- tetragonal Cu2MgGeTe4 [I-42m], 6 GPa: HSE06 V/N 25.9 A^3/atom
- tetragonal CoFeCeP2 [I-4m2]: PBEsol V/N 14.2 A^3/atom
- cubic TiNi4Ge3 [Im-3m]: optB86b-vdW V/N 12.7 A^3/atom
- MgIn2HfO6 [R3]: HSE06 V/N 12.1 A^3/atom
- Fe4Al3GaGe4 [I4mm]: r2SCAN V/N 14.1 A^3/atom
- trigonal InSrNaF6 [P312]: LDA V/N 15.0 A^3/atom
- cubic dimagnesium silicide [Fm-3m]: WC V/N 21.1 A^3/atom [experiment: volume 21.22 Å³/atom (diffraction)]
- Mg3Al2Se6 [R3]: PET-OMat-S (machine-learned potential) V/N 27.1 A^3/atom
- monoclinic Sn5GeSi3C3 [Cm]: LDA V/N 19.5 A^3/atom
- rhombohedral Ga2In2P3As [R3m]: r2SCAN V/N 23.6 A^3/atom
- D019 InTi3: PET-OMat-S (machine-learned potential) V/N 18.2 A^3/atom
- cubic WSnCu6Se8 [F-43m]: B3LYP+SOC V/N 24.5 A^3/atom
- YCuZn5 [P4/mmm]: r2SCAN V/N 17.2 A^3/atom
- orthorhombic Pt4Ti4Ge3Si [Pmm2]: PBEsol V/N 17.1 A^3/atom
- La2LuZr3Ga4 [C222]: r2SCAN V/N 24.3 A^3/atom
- hexagonal TlY2CsS4 [P-6m2]: B3PW91 V/N 27.8 A^3/atom
- triclinic Mg4Si3GeN8 [P1], ε_[010] = -1.2%, uniaxial: PBEsol V/N 10.9 A^3/atom
- monoclinic KSeO2H [P2_1/m]: r2SCAN V/N 17.2 A^3/atom
- orthorhombic Al3InAs4 [Amm2]: PET-OMAD-S+D3(BJ) (machine-learned potential) V/N 23.4 A^3/atom
- orthorhombic Al5Co [Pmmm]: r2SCAN V/N 14.3 A^3/atom
- cubic FeAlSr2O6 [Fm-3m]: PBEsol (remark: not the ground state) V/N 10.6 A^3/atom
- trigonal SnCd3S2Te2 [P3m1], 6 GPa: vdW-DF3-opt2 V/N 27.8 A^3/atom
- rhombohedral Ba3Se [R-3m]: HSE06 V/N 53.8 A^3/atom
- tetragonal MgCs2I2Cl2 [I4/mmm]: PBEsol V/N 35.8 A^3/atom